orthorhombic TlPbI3 (Cmcm, #63); LAK (remark: doubtful); hole effective mass (harmonic mean over directions) 0.814 m_0
NiTi (P-3), -0.5% uniaxial strain along [0001]; MACE-MPA-0 (machine-learned potential); energy relative to the unstrained structure 0.101 meV atom⁻¹; σ_uniaxial (tensile > 0) -0.478 GPa
Zr2PdAuGa2 (P-3m1), P-3m1 order with 25% unlike pairs; HSE06; computed bandgap energy 0.00 eV
monoclinic Pt2AsN3 (P21, #4); HSE06; computed bandgap energy 0.65 eV
rhombohedral Pb2Y2ZnW2O12 (R-3, #148), +0.5% biaxial strain in the (0001) plane; r2SCAN; a 5.627 Å; c-axis lattice parameter 26.45 Å; ρ_calc 8.364 g/cm^3; mean NN distance 2.036 Å; shortest Pb–X distance (X in the first shell) 2.529 Å; longest Pb bond length in the first coordination shell 2.551 Å
rhombohedral Ga3Al2N4P (R3m, #160), at 3 GPa; vdW-DF2; DOS within ~0.2 eV of EF 0.065 states/eV per atom
tetragonal SrHg2Ga2 (P4/nmm, #129), -2% biaxial strain in the (110) plane; PBEsol (remark: doubtful); DOS within ~0.2 eV of EF 0.341 states/eV per atom
monoclinic La3YSc2O6 (C2/m, #12); r2SCAN; a 6.650 Å; unit cell dimension b 11.51 Å; c-axis lattice parameter 6.645 Å; ρ_calc 4.791 g/cm^3; mean NN distance 2.153 Å; angle β between the conventional lattice vectors a and c 109.5 °
tetragonal HfPt2Ni (I4/mmm, #139); HSE06; computed bandgap energy 0.00 eV
cubic Cs2NaCoC6N6 (Fm-3m, #225), +2.4% biaxial strain in the (001) plane; HSE06; computed bandgap energy 6.77 eV
trigonal Mg2Al2Se5 (P-3m1, #164), at 1 GPa; r2SCAN+D3(BJ); hole effective mass (harmonic mean over directions) 0.684 m_0
rhombohedral LaLuCu2O6 (R32, #155); SevenNet-l3i5 (machine-learned potential); formation energy from the elements -1.97 eV/atom
hexagonal KSrGeO3F (P-6m2, #187); LAK; formation energy from the elements -2.39 eV/atom
orthorhombic BaSr3O3 (Imm2, #44); HSE06; a 8.148 Å; unit cell dimension b 8.229 Å; c-axis lattice parameter 11.56 Å; ρ_calc 3.841 g/cm^3; mean NN distance 2.440 Å; shortest Sr–X distance (X in the first shell) 2.399 Å
CuCrO2 (P63/mmc), spins parallel; r2SCAN; largest single-site spin moment (m_max) 2.752 μ_B [lab value: CuCrO2 (R-3m): ordered moment = 2.8 μB (single crystal, for Cr, 5 K, neutron diffraction)]
tetragonal La2IrIn8 (P4/mmm, #123), +2% uniaxial strain along [110]; LDA; DOS within ~0.4 eV of EF 0.439 states/eV per atom
CuZn5O6 (P3m1); MACE-MPA-0 (machine-learned potential); formation energy from the elements -1.39 eV/atom
monoclinic C7H11NO4 (P21, #4), at 2 GPa; rVV10; wavenumber of the lowest-lying optical phonon at the Brillouin zone centre (negative if imaginary) 41.21 1/cm
triclinic Sc2W2BC2 (P1, #1), -1.6% biaxial strain in the (001) plane; r2SCAN; average volume per atom 13.0 Å^3/atom
cubic GeH4 (I-43m, #217); GLLB-SC; CBM effective mass 6.05 m_0
monoclinic Cd3Zn2Te5 (Cm, #8), -1.6% biaxial strain in the (100) plane; bond-order (force field); energy relative to the unstrained structure 3.810 meV atom⁻¹; mean in-plane stress σ∥ (positive = tensile) -1.223 GPa
monoclinic Zr2Ir2Al3Ga (Cm, #8), +3% biaxial strain in the (010) plane; LDA; DOS within ~0.2 eV of EF 0.443 states/eV per atom
Al2TeSe4 (C2/m); r2SCAN+D3(BJ); formation energy from the elements -0.71 eV/atom
SbNiF6 (R-3), at 4.5 GPa; LDA (VWN); net magnetic moment μ 0.16 Bohr magnetons per atom
Zn2HgTe3 (P1), -1.2% uniaxial strain along [001]; r2SCAN; a 4.377 Å; unit cell dimension b 7.745 Å; c-axis lattice parameter 10.66 Å; ρ_calc 7.129 g/cm^3; mean NN distance 2.672 Å; shortest Hg–X distance (X in the first shell) 2.747 Å
rhombohedral Ag3Mn3VSe8 (R-3m, #166); PBEsol; formation energy from the elements -0.31 eV/atom
rhombohedral Mo3Ir2Cu3 (R32, #155); MACE-MPA-0 (machine-learned potential); formation energy from the elements 0.12 eV/atom
LaNi2O4 (I41/a); vdW-DF; net magnetic moment μ 0.14 Bohr magnetons per atom
monoclinic Pb2Cd4Se3Te3 (Cm, #8), at 4.5 GPa; GW (G0W0@r2SCAN); computed lowest direct band-gap energy E_dir 1.631 eV
trigonal SnCd3STe3 (P3m1, #156), +0.8% biaxial strain in the (11-20) plane; SevenNet-0 (machine-learned potential); energy relative to the unstrained structure 0.343 meV atom⁻¹; mean in-plane stress σ∥ (positive = tensile) 0.189 GPa
orthorhombic CCl2F3I (Cmce, #64), +2.4% uniaxial strain along [001], other dimensions held; rVV10 (remark: doubtful); CBM effective mass 3.07 m_0
monoclinic YInCl6 (C2/c, #15); PBEsol0 (remark: doubtful: it includes the strain energy of another functional's geometry); energy relative to the ordered C2 structure -6.525 meV atom⁻¹